Calculations on LaY2TaO7 (Cmcm) with DFT (r2SCAN) yield a V/N of 14 Å³/atom.
With DFT (r2SCAN), we obtain for SrBr2·H2O (#62) a V/N of 19 Å³/atom.
With DFT (r2SCAN), we obtain for LaAg8Zn4 intermetallic (#139) a V/N of 18 Å³/atom.
With r2SCAN+U, we obtain for magnesium nickel fluoride (MgNi2F6) (#162) a V/N of 11 Å³/atom.
Calculations on SrBON (#14) with DFT (r2SCAN) yield a V/N of 13 Å³/atom. In the lab, SrBON (P21/c) shows a volume of 12.76 Å³/atom (diffraction).
With r2SCAN+U, we obtain for lanthanum molybdenum oxide (La5Mo4O16) (#1) a V/N of 13 Å³/atom.
With r2SCAN+rVV10, we obtain for Ba2P7Br (#11) a V/N of 26 Å³/atom.
With DFT (r2SCAN), we obtain for LiSrN (P42/mmc) a V/N of 18 Å³/atom.
With DFT (r2SCAN), we obtain for sodium acid fluoride (#166) a V/N of 12 Å³/atom. Experiment gives NaHF2 (R-3m) a volume of 11.98 Å³/atom (diffraction).
Calculations on inverse weberite ZnFeF5·2H2O with r2SCAN+U yield a V/N of 10 Å³/atom. In experiments on ZnFeH4O2F5 (Imm2), the volume is 10.05 Å³/atom (diffraction).
With DFT (r2SCAN), we obtain for In6PtSi2O9 (#225) a V/N of 14 Å³/atom.
Calculations on thallium gallium ditelluride (#140) with r2SCAN+rVV10 yield a V/N of 31 Å³/atom. In experiments on it, the volume is 30.48 Å³/atom (diffraction).
Calculations on ordered Mg0.25Hg0.75Se (#215) with r2SCAN+rVV10 yield a V/N of 28 Å³/atom.
With DFT (r2SCAN), we obtain for vanadium dioxide fluoride (#9) a V/N of 12 Å³/atom.
Calculations on SnZnAsP (#160) with DFT (r2SCAN) yield a V/N of 24 Å³/atom.
With r2SCAN+U, we obtain for Cs2NaTiF6 (C2/m) a V/N of 18 Å³/atom. Experiment gives Cs2NaTiF6 (P-3m1) a volume of 17.47 Å³/atom (diffraction).
Calculations on copper titanium telluride (Cu2TiTe3) (#12) with DFT (r2SCAN) yield a V/N of 24 Å³/atom. As measured, Cu2TiTe3 (C2/m) has a volume of 22.98 Å³/atom (diffraction).
Calculations on barium hexaselenodiphosphate(IV) (#14) with r2SCAN+rVV10 yield a V/N of 29 Å³/atom. Experimentally, it has a volume of 28.68 Å³/atom (diffraction).
Calculations on molybdic anhydride (#33) with DFT (r2SCAN) yield a V/N of 14 Å³/atom. Measurements on MoO3 (Pnma) find a volume of 12.69 Å³/atom (diffraction).
Calculations on barium nickel uranium oxide (Ba2NiUO6) (#225) with r2SCAN+U yield a V/N of 15 Å³/atom.
With DFT (r2SCAN), we obtain for Cu2Na2TeO6 (#12) a V/N of 12 Å³/atom. Experiment gives it a volume of 12.23 Å³/atom (200 K, diffraction).
Calculations on magnesium germanium diphosphide (#115) with DFT (r2SCAN) yield a V/N of 22 Å³/atom.
Calculations on La5Ge2C2 (#55) with DFT (r2SCAN) yield a V/N of 26 Å³/atom. In the lab, it shows a volume of 27.27 Å³/atom (diffraction).
With DFT (r2SCAN), we obtain for SrHfP2O8 (#12) a V/N of 14 Å³/atom.